{"formula": "Ti3W3C5", "sg": "Cm", "case": "+2.4% biaxial strain in the (001) plane", "xc": "PBEsol", "density of states within about 0.4 eV of the Fermi energy [states/eV per atom]": 0.374, "strain energy E_s [meV/atom]": 19.31, "mean in-plane stress σ_∥ (positive = tensile) [GPa]": 11.45}
{"formula": "tetragonal AgNiCuAl", "sg": "P4mm", "xc": "PBE", "density of states within about 0.2 eV of the Fermi energy [states/eV per atom]": 0.389}
{"formula": "alpha-Mg3Sb2", "case": "-2% biaxial strain in the (10-10) plane", "xc": "SevenNet-0+D3(BJ) (machine-learned potential)", "strain energy E_s [meV/atom]": 3.730, "mean in-plane stress σ_∥ (positive = tensile) [GPa]": -1.213}
{"formula": "tetragonal Ba2TiNbO6", "sg": "P4/mmm", "case": "at 7.5 GPa", "xc": "PBEsol", "length of lattice vector a [Å]": 3.977, "lattice parameter c [Å]": 7.937, "mass density [g/cc]": 6.765, "average nearest-neighbour interatomic distance [Å]": 2.137, "smallest first-neighbour distance of titanium [Å]": 1.972, "largest Ti–ligand distance in the first coordination shell [Å]": 1.989}
{"formula": "Sc2S2Se", "sg": "I-4m2", "xc": "LDA", "remark": "doubtful: the gap is so narrow that the bands may be inverted", "m_e* [m_e]": 0.22}
{"formula": "CsRbFe4As4", "sg": "C2/m", "case": "no spin", "xc": "PBE", "density of states within about 0.2 eV of the Fermi energy [states/eV per atom]": 1.088}
{"formula": "Co5Cu", "sg": "P-6m2", "case": "+3% biaxial strain in the (0001) plane", "xc": "PBE", "strain perpendicular to the (0001) plane [%]": -1.787}
{"formula": "NiCr2O4", "sg": "Fd-3m", "case": "-1.5% uniaxial strain along [001]", "xc": "MACE-MPA-0 (machine-learned potential)", "strain energy E_s [meV/atom]": 1.295, "σ_uniaxial (tensile > 0) [GPa]": -2.526}
{"formula": "hexagonal WMoSe4", "sg": "P-6m2", "xc": "rev-vdW-DF2", "average volume per atom [Å³ per atom]": 21}
{"formula": "triclinic Li2W2O7", "sg": "P-1", "case": "+2% biaxial strain in the (001) plane", "xc": "HSE06@PBE", "theoretical minimum vertical band gap [eV]": 5.411, "experiment": "unstrained Li2W2O7 (P-1): band gap = 4.03 eV (powder, UV-Vis diffuse reflectance)"}
{"formula": "Mo4Se5Te3", "sg": "Pm", "xc": "r²SCAN+D3(BJ)-ATM", "average volume per atom [Å³ per atom]": 23}
{"formula": "monoclinic Mg2CdZnS4", "sg": "Pm", "xc": "r²SCAN", "hole effective mass (harmonic mean over directions) [m_e]": 0.612}
{"formula": "Pt2Cu3", "sg": "R-3m", "case": "-1% biaxial strain in the (11-20) plane", "xc": "PBE", "density of states within about 0.2 eV of the Fermi energy [states/eV per atom]": 0.481, "strain energy E_s [meV/atom]": 3.624}
{"formula": "hexagonal Pd4GeSi", "sg": "P-6", "case": "-1% biaxial strain in the (0001) plane", "xc": "PBEsol", "strain perpendicular to the (0001) plane [%]": 1.750}
{"formula": "cubic LuGe2TaO6", "sg": "Fm-3m", "xc": "PBEsol", "mass density [g/cc]": 7.376, "average nearest-neighbour interatomic distance [Å]": 2.158, "length of lattice vector a [Å]": 8.132, "average distance from the Lu site to its 6 nearest neighbors [Å]": 2.106}
{"formula": "orthorhombic MgZnSnO4", "sg": "Pmma", "xc": "MACE-MPA-0 (machine-learned potential)", "remark": "without LO-TO splitting", "ω_max(Γ) [cm-1]": 682}